{"formula": "2H-NbS2", "sg": "P63/mmc", "xc": "GFN1-xTB (tight binding)", "remark": "doubtful: it relaxed to a cell whose proportions differ from the given one's by over 8%", "electronic DOS in a window of about ±0.2 eV centered on the Fermi energy [states/eV per atom]": 1.461, "energy per atom referenced to the R3m structure [meV atom⁻¹]": 13.82}
{"formula": "InGa7Se5S3", "sg": "P3m1", "case": "-3% biaxial strain in the (0001) plane", "xc": "rev-vdW-DF2", "mean atomic volume [Å^3/atom]": 23.3}
{"formula": "rock-salt HgS", "sg": "Fm-3m", "xc": "DFT (r2SCAN)", "remark": "doubtful: it includes the strain energy of another functional's geometry", "energy per atom referenced to the P3221 structure [meV atom⁻¹]": 190.2}
{"formula": "PbSnLa4O10", "sg": "P2/m", "case": "+3% uniaxial strain along [010]", "xc": "DFT-PBEsol", "mean atomic volume [Å^3/atom]": 13.8}
{"formula": "C4H12Cl2CoN20", "sg": "P4nc", "case": "at 16 GPa", "xc": "hybrid DFT (HSE06)", "largest local magnetic moment (spin contribution) [μB]": 0.872}
{"formula": "AlSn5Co6", "sg": "Cmmm", "case": "+1.2% biaxial strain in the (010) plane", "xc": "DFT (r2SCAN)", "longest Co–neighbour distance in the first coordination sphere [angstrom]": 3.217, "strain component in the direction normal to (010) [%]": -1.460}
{"formula": "SnSe", "sg": "F-43m", "xc": "TM", "energy per atom referenced to the I4/mmm structure [meV atom⁻¹]": 354.3}
{"formula": "AgMg3Nb6", "sg": "Amm2", "case": "on the lattice of Nb6AgHg3", "xc": "hybrid DFT (HSE06)", "electronic DOS in a window of about ±0.2 eV centered on the Fermi energy [states/eV per atom]": 0.587}
{"formula": "ordered MoSe0.25Te1.75", "sg": "P3m1", "xc": "rev-vdW-DF2", "remark": "doubtful: two programs disagree under rev-vdW-DF2", "orientationally averaged effective hole mass (harmonic average) [m_0]": 1.470}
{"formula": "MoTaSnS6", "sg": "P3m1", "case": "at 1.5 GPa", "xc": "hybrid DFT (HSE06)", "computed bandgap [eV]": 0.00}
{"formula": "IrLaSbO6", "sg": "P312", "case": "-1.5% biaxial strain in the (0001) plane", "xc": "vdW-DF2", "computed bandgap [eV]": 0.00}
{"formula": "AuNCO", "sg": "R-3", "case": "on the lattice of AgNCO", "xc": "rev-vdW-DF2", "remark": "doubtful", "orientationally averaged effective hole mass (harmonic average) [m_0]": 2.937}
{"formula": "ZnCd2S2Se", "sg": "P3m1", "case": "at 6 GPa", "xc": "DFT-PBEsol", "computed direct gap Eg,dir [eV]": 0.674}
{"formula": "ordered Sc0.5Ga0.5N", "sg": "R-3m", "xc": "PET-MAD-S 1.6 (machine-learned potential)", "minimum optical phonon frequency ω_min at the Γ point (imaginary modes negative) [1/cm]": 142.8}
{"formula": "CSe2", "sg": "Cmce", "xc": "r²SCAN+rVV10", "mean atomic volume [Å^3/atom]": 28.3}
{"formula": "cubic NbBaO3", "case": "at 12 GPa", "xc": "SCAN", "electronic DOS in a window of about ±0.2 eV centered on the Fermi energy [states/eV per atom]": 0.236}
{"formula": "LuCuSb2", "sg": "P4/nmm", "xc": "r²SCAN+SOC", "mean atomic volume [Å^3/atom]": 21.9}
{"formula": "Ag8Co", "sg": "I4/mmm", "xc": "DFT-PBEsol", "remark": "not the ground state", "computed bandgap [eV]": 0.00}
{"formula": "GaIrTi", "sg": "P6_3/mmc", "xc": "DFT-PBEsol", "remark": "without LO-TO splitting", "maximum zone-center phonon frequency (no LO-TO splitting) [1/cm]": 321}
{"formula": "Ni", "sg": "Fm-3m", "case": "-1.5% uniaxial strain along [111]", "xc": "DFT (r2SCAN)", "lattice parameter along the a axis [angstrom]": 3.469, "theoretical density [g/cc]": 9.340, "average distance from each atom to its closest neighbor [angstrom]": 2.438, "shortest Ni nearest-neighbour distance [angstrom]": 2.438, "longest Ni–neighbour distance in the first coordination sphere [angstrom]": 2.468, "avg. transverse strain εT [%]": 0.366, "lab value": "unstrained Ni (Fm-3m): a = 3.516 Å (X-ray diffraction), density = 8.902 g/cm³ (99.95% pure)"}
{"formula": "MnCrHf2", "sg": "Fm-3m", "case": "-2% uniaxial strain along [111]", "xc": "DFT-PBEsol", "computed bandgap [eV]": 0.00}
{"formula": "hexagonal Al4SiC4", "case": "+1% uniaxial strain along [0001]", "xc": "hybrid DFT (HSE06)", "computed bandgap [eV]": 1.93, "lab value": "unstrained Al4SiC4 (hexagonal wurtzite-type Al4SiC4, P63mc): band gap = 2.5 eV (phase modulated spectroscopic ellipsometry)"}
{"formula": "Y2HfO5", "sg": "Cmcm", "case": "-1.2% biaxial strain in the (001) plane", "xc": "DFT-PBEsol", "conduction-band effective mass [m_0]": 0.50}
{"formula": "C4HN5", "sg": "P2_1/c", "case": "+1% uniaxial strain along [100]", "xc": "r²SCAN+D3(BJ)", "conduction-band effective mass [m_0]": 2.66}